Calculated properties

According to DFT (r2SCAN), In6Bi2SbTe2Se (Cm) has a formation energy per atom of -0.25 eV per atom.
At the DFT-LDA level, TiPt2Ni (I-4m2, No. 119) shows a formation energy per atom of -0.75 eV per atom.
At the DFT (PBEsol) level, TaAsSe (Pbcm, No. 57) shows a formation energy per atom of -0.43 eV per atom.
According to DFT (r2SCAN), TiPtGe (P63/mmc, No. 194) has a formation energy per atom of -0.76 eV per atom.
As measured, Cu2GeSe3 (Cc) has a formation enthalpy of -170 kJ/mol, or -0.3 eV per atom (at 298 K, by electromotive force measurements). At the DFT-LDA level, Cu2GeSe3 (P31m) shows a formation energy per atom of -0.16 eV per atom.
According to DFT (PBEsol), HfTi3O8 (C222, No. 21) has a formation energy per atom of -3.22 eV per atom.
At the DFT (PBEsol) level, Nb2AlN (P63/mmc, No. 194) shows a formation energy per atom of -0.83 eV per atom.
According to hybrid DFT (HSE06), Ti4Te3Se (C2, No. 5) has a formation energy per atom of -0.83 eV per atom.
At the DFT (PBEsol) level, Pt3Zn (Cmmm) shows a formation energy per atom of -0.33 eV per atom.
According to r2SCAN+D3(BJ), Y2ZrScP2 (Immm) has a formation energy per atom of -1.22 eV per atom.
According to DFT (PBEsol), Li2ZnSnS3Se (P1, No. 1) has a formation energy per atom of -0.88 eV per atom.
At the hybrid DFT (HSE06) level, SrMgS2O8 (P-3m1) shows a formation energy per atom of -2.17 eV per atom.
At the optB88-vdW level, Ti2TaB6 (P6/mmm) (remark: doubtful: it includes the strain energy of another functional's geometry) shows a formation energy per atom of -0.95 eV per atom.
At the DFT-LDA level, Cd4SSe2Te (R3m, No. 160) shows a formation energy per atom of -0.50 eV per atom.
According to SevenNet-0 (machine-learned potential), Lu4N3 (I4/mmm, No. 139) has a formation energy per atom of -1.60 eV per atom.
At the r2SCAN+D3(BJ)-ATM level, K2TeI6 (Fm-3m, No. 225) shows a formation energy per atom of -1.07 eV per atom.
At the DFT (r2SCAN) level, SrB2C2 (I4/mcm, No. 140) shows a formation energy per atom of -0.42 eV per atom.
At the hybrid DFT (HSE06) level, CaMgGe3 (Pmn21, No. 31) (remark: doubtful: it includes the strain energy of another functional's geometry) shows a formation energy per atom of -0.20 eV per atom.
At the DFT (r2SCAN) level, RbO2Cl (Cmcm, No. 63) shows a formation energy per atom of -0.77 eV per atom.
According to DFT (r2SCAN), Cs2Rb2TeHI (Imm2, No. 44) has a formation energy per atom of -1.13 eV per atom.
At the PET-OMat-S (machine-learned potential) level, HgSnBiAs (I212121) shows a formation energy per atom of 0.09 eV per atom.
At the hybrid DFT (HSE06) level, LaRhPdAu (Pmmm, No. 47) (remark: doubtful: it includes the strain energy of another functional's geometry) shows a formation energy per atom of -0.79 eV per atom.
According to N12, Sr2ScNbO6 (R-3, No. 148) (remark: doubtful: it includes the strain energy of another functional's geometry) has a formation energy per atom of -3.08 eV per atom.
According to PET-OMat-S (machine-learned potential), Ga3AlAsBi3 (Pmm2, No. 25) has a formation energy per atom of -0.03 eV per atom.
According to DFT-LDA, SrPbO2 (Pmc21, No. 26) has a formation energy per atom of -2.28 eV per atom.
At the DFT (PBEsol) level, TaRuIrAl (Pmmm, No. 47) shows a formation energy per atom of -0.61 eV per atom.
At the DFT (r2SCAN) level, In4AlP2N3 (Imm2, No. 44) shows a formation energy per atom of -0.23 eV per atom.
At the hybrid DFT (HSE06) level, Zr2MoPd (P4/mmm) shows a formation energy per atom of -0.46 eV per atom.
According to rSCAN, La2Al2Te (R-3m) has a formation energy per atom of -1.11 eV per atom.
At the hybrid DFT (HSE06) level, NiAu4Cu (P4/mmm, No. 123) shows a formation energy per atom of 0.04 eV per atom.
According to SevenNet-l3i5 (machine-learned potential), Lu2ScSn3O6 (C2/m, No. 12) has a formation energy per atom of -2.51 eV per atom.
At the DFT-LDA level, CaInAsO (P63mc, No. 186) (remark: doubtful: it includes the strain energy of another functional's geometry) shows a formation energy per atom of -1.58 eV per atom.